First-principles data

Na4Mn4P3N (space group No. 99) was studied in r2SCAN, where its density equals 3.28 g cm⁻³, its formation energy with respect to competing phases equals 49 meV atom⁻¹ and its cohesive energy equals 3.28 eV per atom.
Within PBE, Li3AlN2 (space group I-42d) is found to have a volume per atom of 9 Å³/atom. Experiment gives Li3AlN2 (Ia-3) a volume of 8.87 Å³/atom (diffraction).
Within r2SCAN, Ni9H (space group No. 164) (remark: the magnetic order is undecided) is found to have a largest local moment of 0.83 Bohr magnetons, a net magnetization of 0.73 T, a spin polarization ratio at the Fermi energy (absolute value) of 76 % and a FM stabilisation energy against the most favourable competing order of 0.0 meV per magnetic atom.
KCuMnF6 (space group Pccm) (element: Mn) was studied in PBEsol+U+V (U and V by linear response), where its maximum local magnetic moment (PBEsol+U+V) equals 3.21 Bohr magnetons.
Within PBEsol+DMFT at 600 K, paramagnetic, Mg4MnO5 (space group No. 87) (double counting: following, kelvin: 600) is found to have a paramagnetic bandgap Eg calculated with DMFT of 4.1 eV, a max. long-lived local moment mz (DMFT, PM phase) of 4.8 Bohr magnetons and a maximum instantaneous local moment along a single axis (DMFT) of 4.85 Bohr magnetons.
Within r2SCAN, K2CuPd3O6 (space group R-3m) is found to have a ΔHf of -0.9 eV per atom.
Within r2SCAN+rVV10, Hf3N3SeCl (space group No. 166) is found to have a magnetic moment per atom of 0.0 μ_B/atom.
Within HSE06, Li5Mg2B3N6 (space group No. 156) is found to have a calculated minimum vertical gap between the valence and conduction bands of 3.44 eV.